- tetragonal scheelite BiVO4: HSE theoretical widest gap near the Fermi level 3.296 eV, theoretical gap between filled and empty levels 3.296 eV
- rhombohedral ordered Sn0.5GeSi1.5N4 (R-3m), point defect V_N^{×} (next to 1 Ge and 3 Si), 28-atom cell: HSE theoretical widest gap near the Fermi level 1.104 eV, theoretical gap between filled and empty levels 0.000 eV
- FeC6N6H8O2 (C2/m), S substituting for O, 1 in 4: HSE (remark: doubtful) theoretical widest gap near the Fermi level 3.120 eV
- monoclinic Cd3Zn4O7 (Cm), point defect Ni_Zn (site 4 of 4), 1 in 8: B1WC theoretical widest gap near the Fermi level 0.659 eV, theoretical gap between filled and empty levels 0.659 eV, net spin moment of the cell 2.017 μB, largest spin moment on one atom 1.660 μB
- tetragonal ordered In0.6Ga0.4P0.8As0.2 (I-4m2), point defect Te_As, 1 in 5: PBEsol+D3(BJ) theoretical widest gap near the Fermi level 0.473 eV, theoretical gap between filled and empty levels 0.000 eV
- monoclinic Na2ScSbTe4 (P2/m), point defect Sn_Sb, 1 in 4: HSE theoretical widest gap near the Fermi level 1.189 eV, theoretical gap between filled and empty levels 0.000 eV
- orthorhombic Ca2PtO4 (Pbam), point defect N_O (next to 2 Pt), 1 in 16: LDA (remark: doubtful) theoretical widest gap near the Fermi level 0.294 eV
- triclinic RbBr2Cl (P-1), point defect I_Br (4-fold site), 1 in 12: SG4 theoretical widest gap near the Fermi level 2.177 eV, theoretical gap between filled and empty levels 2.177 eV
- tetragonal ordered GaP0.25As0.75 (P-4m2), point defect N_P, 1 in 4: DD-r²SCANH theoretical widest gap near the Fermi level 0.975 eV, theoretical gap between filled and empty levels 0.975 eV [experiment: GaP0.25As0.75 (alloy, F-43m): band gap = 1.72 eV (film, photoluminescence)]
- monoclinic Rb2Na2ThO4 (C2/m), point defect H_i^{×}, 27-atom cell: HSE theoretical widest gap near the Fermi level 2.901 eV, theoretical gap between filled and empty levels 0.000 eV
- monoclinic Si4C (C2): HSE theoretical widest gap near the Fermi level 1.051 eV, theoretical gap between filled and empty levels 1.051 eV [experiment: Si0.8C0.2 (alloy, amorphous): band gap = 2.0 eV (film, plasma-deposited from SiH4 and C2H4)]
- Pb6SSeTe4 (P1): sX-LDA theoretical widest gap near the Fermi level 0.884 eV, theoretical gap between filled and empty levels 0.884 eV
- monoclinic CdZn2Te3 (Cc): HSE theoretical widest gap near the Fermi level 1.923 eV, theoretical gap between filled and empty levels 1.923 eV
- Cu2MnGeS4 (Pmn21), neutral Ge vacancy, 32-atom cell: HSE theoretical widest gap near the Fermi level 0.761 eV, theoretical gap between filled and empty levels 0.000 eV, net spin moment of the cell 16 μB, largest spin moment on one atom 4.383 μB [experiment: undoped Cu2MnGeS4 (Pmn21): band gap = 2.21 eV]
- tetragonal SrNbNO2 (P4mm): HSE theoretical widest gap near the Fermi level 3.243 eV, theoretical gap between filled and empty levels 3.243 eV [experiment: SrNbNO2 (perovskite): optical gap = 1.8 eV (powder, approximate value)]
- cubic ordered K0.5Na0.5TaO3 (Fm-3m), point defect Pb_Na, 1 in 4: r²SCAN theoretical widest gap near the Fermi level 2.857 eV, theoretical gap between filled and empty levels 0.000 eV
- cubic Ca6HfS8 (Fm-3m), point defect V_S^{×} (6-fold site), 30-atom cell: HSE theoretical widest gap near the Fermi level 2.133 eV, theoretical gap between filled and empty levels 0.729 eV
- tetragonal Rb4IrO4 (I4/m), point defect O_i^{×}, 36-atom cell: HSEsol (remark: not the ground state) theoretical widest gap near the Fermi level 1.692 eV, theoretical gap between filled and empty levels 1.692 eV, net spin moment of the cell 12 μB, largest spin moment on one atom 1.444 μB
- Sr2AlGeAs (P-1), neutral Sr vacancy (8-fold site), 30-atom cell: r²SCANh theoretical widest gap near the Fermi level 0.974 eV, theoretical gap between filled and empty levels 0.974 eV
- monoclinic ordered GeS0.25Se0.75 (P21), point defect Sb_Se (site 1 of 3), 1 in 12: GAM theoretical widest gap near the Fermi level 0.616 eV, theoretical gap between filled and empty levels 0.000 eV [experiment: GeS0.25Se0.75 (alloy, Pnma): band gap = 1.27 eV (nanostructure, diffuse reflectance)]
- hexagonal ZnTe (P6422): vdW-DF-cx theoretical widest gap near the Fermi level 0.377 eV, theoretical gap between filled and empty levels 0.377 eV [experiment: ZnTe (F-43m): band gap = 2.39 eV (2 K)]
- Bi5SbSe3Te6, point defect Se_Te^{×} (site 4 of 6) in a sheet, 30-atom cell: HSE theoretical widest gap near the Fermi level 1.111 eV, theoretical gap between filled and empty levels 1.111 eV
- monoclinic MgHfTi2O7 (C2): LDA theoretical widest gap near the Fermi level 3.775 eV, theoretical gap between filled and empty levels 3.775 eV
- monoclinic Ag5Hg4P8Cl5 (C2/m), point defect V_Ag^{×} (3-fold site), 44-atom cell: HSE (remark: doubtful: the moment doesn't fit the electron count, so bands are partly filled on this k-mesh) theoretical widest gap near the Fermi level 1.962 eV, theoretical gap between filled and empty levels 0.000 eV, net spin moment of the cell 0.500 μB, largest spin moment on one atom 0.040 μB
- LiTiIrSi (F-43m): DD-r²SCANH theoretical widest gap near the Fermi level 1.565 eV, theoretical gap between filled and empty levels 1.565 eV
- Ag3PSe4 (Pmn21), Bi substituting for Se (site 1 of 3), 1 in 16: HSE (remark: doubtful: this method may have relaxed the cell to another structure than the given one) theoretical widest gap near the Fermi level 0.798 eV, theoretical gap between filled and empty levels 0.798 eV, net spin moment of the cell 1 μB, largest spin moment on one atom 0.278 μB
- ε-InSe (P-6m2), point defect Cd_Se (site 1 of 2), 1 in 16: HSE06+D3(BJ) theoretical widest gap near the Fermi level 0.603 eV, theoretical gap between filled and empty levels 0.000 eV [experiment: undoped InSe (P-6m2): band gap = 1.31 eV (4 K, near-band-edge photoluminescence peak)]
- kagome-staircase Ni3V2O8, point defect Zr_V, 1 in 4: HSE12 theoretical widest gap near the Fermi level 2.662 eV, theoretical gap between filled and empty levels 0.402 eV, net spin moment of the cell 11 μB, largest spin moment on one atom 1.746 μB [experiment: undoped Ni3V2O8 (Kagome staircase, commensurate antiferromagnetic state, Cmce): band gap = 2.35 eV (single crystal, 1.6 K, optical absorption)]
- rhombohedral SnSb2Te4 (R-3m): optB86b-vdW theoretical widest gap near the Fermi level 0.263 eV, theoretical gap between filled and empty levels 0.263 eV
- chalcopyrite MgSiAs2: HISS theoretical widest gap near the Fermi level 2.061 eV, theoretical gap between filled and empty levels 2.061 eV [experiment: band gap = 1.83 eV]
- trigonal YSc3In2N6 (P-3m1), point defect V_In^{×}, 36-atom cell: HISS theoretical widest gap near the Fermi level 2.089 eV, theoretical gap between filled and empty levels 0.000 eV, largest spin moment on one atom 0.573 μB
- orthorhombic Mg2GaPN4 (Pmn21): PBE0 theoretical widest gap near the Fermi level 4.800 eV, theoretical gap between filled and empty levels 4.800 eV